niobium (Nb), -2% uniaxial deformation along [001] by LAK -> atomic volume 18.9 Å3/atom [observed: unstrained Nb (Im-3m): volume = 18.56 Å³/atom (diffraction)]
MgHg2S3 (#9), ε = +2.4% along [010], all other strain components zero by hybrid DFT (HSE06) -> mean nearest-neighbour (NN) spacing 2.509 Å, shortest center-to-vertex distance in the S coordination polyhedron 2.470 Å, maximum first-shell bond length around sulfur 2.587 Å
Co3PtCu (R3m), at 2.5 GPa by PBEsol+DMFT -> largest lasting magnetic moment of any d shell in the paramagnetic regime 1.288 Bohr magnetons, largest instantaneous d-shell magnetic moment 1.773 Bohr magnetons, effective mass enhancement 3.000
cesium silver bismuth chloride double perovskite (#225), biaxially strained by -1.5% in the (001) plane by DFT (r2SCAN) -> calculated direct band gap 3.101 eV
MoTiSe4 (C2/m) by SCAN+rVV10 -> DOS within ~0.2 eV of E_F 0.575 states/eV per atom
Sr3Mg2Ag2P4 (#164) by PET-MAD-S 1.6 (machine-learned potential) -> bulk modulus K 57 GPa
NbMoO5 (P4/nmm) by DFT (r2SCAN) -> atomic volume 14.0 Å3/atom
NaAcPb2S4 (#22) by DFT (PBEsol) -> calculated energy band gap 1.06 eV
Li2CaAg2As2 (R-3m), +0.75% uniaxial strain along [0001] by mBEEF -> calculated energy band gap 0.00 eV
Ta4NbMo5 (P4/mmm), +1.5% shear strain between [100] and [001] by SevenNet-l3i5 (machine-learned potential) -> strain-induced change in total energy 0.625 meV atom⁻¹, shear stress component 0.787 GPa
C2H6IN (#61) by HSE06+D3 -> calculated energy band gap 3.39 eV
FeNi5 (#123) by AM05 -> DOS within ~0.2 eV of E_F 1.311 states/eV per atom, spin polarization near the Fermi level -72.60 %, highest spin moment of any atom 2.555 Bohr magnetons